First-principles data

| formula | symmetry | case | expt. | functional | remark | computed band gap [eV] |
|---|---|---|---|---|---|---|
| Cu3Au-type Cu3Pd | - | - | Cu3Pd (Fm-3m): band gap = 0 eV (a metal, no gap) | hybrid DFT (HSE06) | - | 0.00 |
| w-BN | P63mc | +2.4% uniaxial strain along [1-100], other dimensions held | unstrained BN (phase not stated): band gap = 6.4 eV (300 K, indirect) | hybrid DFT (HSE06) | - | 6.64 |
| CsLiNaS4Ta | I-4, no. 82 | at 3 GPa | - | r²SCAN+D3(BJ)+SOC | - | 2.88 |
| FeGe3Rh4 | P4/mmm, no. 123 | on the lattice of FeCo4Ge3 | - | hybrid DFT (HSE06) | - | 0.00 |
| 2H-NbSe2 | P63/mmc, no. 194 | - | band gap = 0 eV (2H, a metal, no gap) | vdW-DF-cx | - | 0.00 |
| C3GeSi3Sn | Cm, no. 8 | +1% biaxial strain in the (010) plane | - | TASK | - | 0.43 |
| ordered Mg0.25Zn0.75Te | Pm, no. 6 | - | Mg0.25Zn0.75Te (alloy, F-43m): band gap = 2.4 eV (UV-vis-NIR transmittance) | PBEsol+U | - | 1.35 |
| Ag2S | Cmcm, no. 63 | - | Ag2S (α): band gap = 0.9 eV (bulk, approximate) | hybrid DFT (HSE06) | doubtful: it relaxed to a cell whose proportions differ from the given one's by over 8% | 1.88 |
| CdHgZn2S4 | Cm | -0.75% uniaxial strain along [010] | - | hybrid DFT (HSE06) | - | 2.01 |
| NbRhGe | F-43m | +1.5% uniaxial strain along [110], other dimensions held | - | DFT-PBEsol | - | 0.63 |
| NaSeTeTl | I212121, no. 24 | - | - | hybrid DFT (HSE06) | - | 1.43 |
| B2CTe | I-42d | at 5 GPa | - | DFT-PBEsol | doubtful: the gap is so narrow that the bands may be crossed or inverted | 0.06 |
| AlBaSc | P4/nmm, no. 129 | on the lattice of BaScSn | - | HISS | - | 0.00 |
| Pd2PtSc | P4/mmm, no. 123 | at 15 GPa | - | HISS | - | 0.00 |
| HgMg2O6Zn3 | P3m1, no. 156 | - | - | DFT (LDA) | - | 0.00 |
| Ag2GeHgS2Te2 | C2, no. 5 | - | - | DFT (r2SCAN) | - | 0.29 |
| Sr2La2O2S3 | C2/m | - | - | HISS | - | 3.64 |
| GaHRbSb | P3m1, no. 156 | - | - | hybrid DFT (HSE06) | - | 1.36 |
| O6SiTi2 | P-31m, no. 162 | - | - | M08-SO | - | 6.04 |
| NV2 | Pnnm, no. 58 | - | - | DFT (r2SCAN) | - | 0.00 |
| MgCd2S3 | P-3m1 | - | - | RS-DDH | - | 1.99 |
| Al2GaN3 | Imm2, no. 44 | - | Al2GaN3 (alloy, P63mc): band gap = 4.87 eV (film, optical transmittance and reflectance) | WC | - | 3.23 |
| ClCs4I4Tl | I4, no. 79 | -1.6% uniaxial strain along [100] | - | DFT-PBEsol | - | 3.69 |
| CoLuSi | P4/nmm, no. 129 | - | - | optB88-vdW+U | - | 0.00 |